{"formula": "Bi2CuRhO6", "sg": "No. 14", "xc": "r2SCAN meta-GGA", "calculated band gap [eV]": 0.00}
{"formula": "ICl", "sg": "No. 14", "xc": "r²SCAN+rVV10", "calculated band gap [eV]": 1.91}
{"formula": "Ba2Cu3O4F2", "sg": "I4/mmm", "xc": "HSE06 hybrid DFT", "calculated band gap [eV]": 2.49}
{"formula": "LaFeTh2N5", "sg": "No. 140", "xc": "r2SCAN meta-GGA", "calculated band gap [eV]": 0.00}
{"formula": "WNiRh6", "sg": "No. 12", "xc": "HSE06 hybrid DFT", "calculated band gap [eV]": 0.00}
{"formula": "Na4Sc3AlO8", "sg": "No. 166", "xc": "HSE06 hybrid DFT", "calculated band gap [eV]": 5.60}
{"formula": "Ba3Mo2O2(PO4)4", "sg": "P-1", "xc": "HSE06 hybrid DFT", "calculated band gap [eV]": 2.81}
{"formula": "Hf9W4As", "sg": "P63/mmc", "xc": "r2SCAN meta-GGA", "calculated band gap [eV]": 0.00}
{"formula": "C12H13NO5", "sg": "P-1", "xc": "r²SCAN+rVV10", "calculated band gap [eV]": 2.90}
{"formula": "ZnGa2SeS3", "sg": "No. 1", "xc": "HSE06 hybrid DFT", "calculated band gap [eV]": 3.16}
{"formula": "La2Au6Si3", "sg": "No. 189", "xc": "HSE06 hybrid DFT", "calculated band gap [eV]": 0.00}
{"formula": "CaMgIn2", "sg": "No. 225", "xc": "HSE06 hybrid DFT", "calculated band gap [eV]": 0.00}
{"formula": "FeB2O4", "sg": "No. 2", "xc": "r²SCAN+U", "calculated band gap [eV]": 3.29}
{"formula": "tetragonal YOCl", "xc": "HSE06 hybrid DFT", "calculated band gap [eV]": 6.49}
{"formula": "TlAgOsCl6", "sg": "No. 5", "xc": "HSE06 hybrid DFT", "calculated band gap [eV]": 1.42}
{"formula": "Y2MgSnC", "sg": "No. 123", "xc": "r2SCAN meta-GGA", "calculated band gap [eV]": 0.00}
{"formula": "rock-salt MgS", "xc": "HSE06 hybrid DFT", "calculated band gap [eV]": 3.80}
{"formula": "Ag3RhCl8", "sg": "C222", "xc": "HSE06 hybrid DFT", "calculated band gap [eV]": 0.00}
{"formula": "half-Heusler ZrNiGe", "sg": "No. 216", "xc": "HSE06 hybrid DFT", "calculated band gap [eV]": 0.82}
{"formula": "Ag4Br3Cl2", "sg": "C2/c", "xc": "HSE06 hybrid DFT", "calculated band gap [eV]": 0.00}
{"formula": "NaLi2TlI4", "sg": "No. 121", "xc": "r²SCAN+rVV10", "calculated band gap [eV]": 3.45}
{"formula": "1T-PtSe2", "observed": "PtSe2 (1T, P-3m1): band gap = 0.62 eV (film, bilayer, scanning tunneling spectroscopy)", "xc": "HSE06 hybrid DFT", "calculated band gap [eV]": 0.00}
{"formula": "YHf2Sn", "sg": "No. 63", "xc": "r2SCAN meta-GGA", "calculated band gap [eV]": 0.00}
{"formula": "ZrSnS3", "sg": "No. 11", "observed": "ZrSnS3 (Pnma): band gap = 1.16 eV (powder, optical measurement)", "xc": "HSE06 hybrid DFT", "calculated band gap [eV]": 0.59}